Task: estimate the r2SCAN+rVV10 result for K2PbHgI4 (C2/m).
Answer: mean atomic volume 40.3 Å3/atom

Q: What does r2SCAN+rVV10 give for K8At3Br4 (C2/m)?
A: The mean atomic volume is 43.1 Å3/atom.

Q: What does r2SCAN meta-GGA give for hafnium zirconium tantalum nitride (HfZr₂TaN₄) (#10)?
A: The mean atomic volume is 11.5 Å3/atom.

Q: What does r2SCAN+rVV10 give for CsTm5Te8 (C2/m)?
A: The mean atomic volume is 35.0 Å3/atom.

Q: What does r2SCAN+U give for NiO₈P₂Te (#2)?
A: The mean atomic volume is 13.4 Å3/atom.

Q: What does r2SCAN+rVV10 give for lithium silver titanium selenide (LiAg₃TiSe₄) (#215)?
A: The mean atomic volume is 24.9 Å3/atom.

Q: What does r2SCAN meta-GGA give for intermetallic YZnAl (#194)?
A: The mean atomic volume is 20.7 Å3/atom.

Task: estimate the r2SCAN+rVV10 result for ordered W₀.₇₅Mo₀.₂₅TeSe (#187).
Answer: mean atomic volume 23.0 Å3/atom

Task: estimate the r2SCAN meta-GGA result for intermetallic Zr₂Fe₃Ru (#194).
Answer: mean atomic volume 15.4 Å3/atom

Q: What does r2SCAN+U give for Ba2CuMgNi2F14 (P-1)?
A: The mean atomic volume is 12.6 Å3/atom.

Q: What does r2SCAN meta-GGA give for ordered Sr₀.₅Ca₀.₅CuF₄ (#82)?
A: The mean atomic volume is 13.5 Å3/atom.

Task: estimate the r2SCAN+U result for Fr2NaFeF6 (Fm-3m).
Answer: mean atomic volume 17.4 Å3/atom

Task: estimate the r2SCAN+rVV10 result for potassium terbium zirconium selenide (K₂Tb₂ZrSe₆) (#12).
Answer: mean atomic volume 29.8 Å3/atom

Task: estimate the r2SCAN+rVV10 result for C₉H₁₀ClNO₃ (#9).
Answer: mean atomic volume 9.2 Å3/atom
Experimentally, C9H10ClNO3 (Cc) has a volume of 9.85 Å³/atom (293 K, diffraction).

Task: estimate the r2SCAN meta-GGA result for Co₂FeGa₂Ir₂Mn (#115).
Answer: mean atomic volume 12.8 Å3/atom

Q: What does r2SCAN meta-GGA give for NiCu14Au (Amm2)?
A: The mean atomic volume is 11.8 Å3/atom.

Task: estimate the r2SCAN meta-GGA result for Y2RuZn3 (R-3m).
Answer: mean atomic volume 18.1 Å3/atom

Task: estimate the r2SCAN meta-GGA result for Ca2Zn3InGa4 (P-4m2).
Answer: mean atomic volume 19.8 Å3/atom

Q: What does r2SCAN meta-GGA give for potassium mercury aluminum fluoride (KHgAlF₆) (#163)?
A: The mean atomic volume is 16.0 Å3/atom.

Task: estimate the r2SCAN meta-GGA result for intermetallic Mg₆PtAu₂ (#71).
Answer: mean atomic volume 21.2 Å3/atom

Task: estimate the r2SCAN+U result for rubidium sodium uranium bromide (RbNaUBr₆) (#163).
Answer: mean atomic volume 39.9 Å3/atom

Task: estimate the r2SCAN+U result for sodium vanadium chloride (NaVCl₃) (#15).
Answer: mean atomic volume 23.1 Å3/atom

Task: estimate the r2SCAN+rVV10 result for Rb2GdYS4 (P-3m1).
Answer: mean atomic volume 27.2 Å3/atom

Task: estimate the r2SCAN+rVV10 result for C₁₂H₁₆FNO₅ (#4).
Answer: mean atomic volume 8.4 Å3/atom

Task: estimate the r2SCAN meta-GGA result for rubidium europium fluoride (RbEu₂F₇) (#65).
Answer: mean atomic volume 18.5 Å3/atom

Task: estimate the r2SCAN meta-GGA result for sodium thallium tin oxide (Na₃Tl₃SnO₈) (#166).
Answer: mean atomic volume 14.1 Å3/atom

Q: What does r2SCAN+rVV10 give for Ba2MnHfTe5 (Cmc21)?
A: The mean atomic volume is 34.2 Å3/atom.

Q: What does r2SCAN meta-GGA give for Sc2NiAl (Pmm2)?
A: The mean atomic volume is 17.7 Å3/atom.

Q: What does r2SCAN meta-GGA give for strontium magnesium cobalt germanide (SrMgCo₂Ge₂) (#164)?
A: The mean atomic volume is 18.4 Å3/atom.

Task: estimate the r2SCAN meta-GGA result for intermetallic V₂Zn₂Ga (#63).
Answer: mean atomic volume 14.2 Å3/atom

Q: What does r2SCAN+U give for BMgO₄V (#63)?
A: The mean atomic volume is 8.9 Å3/atom.

Task: estimate the r2SCAN meta-GGA result for Ba2Sr8Zn (C2/m).
Answer: mean atomic volume 53.6 Å3/atom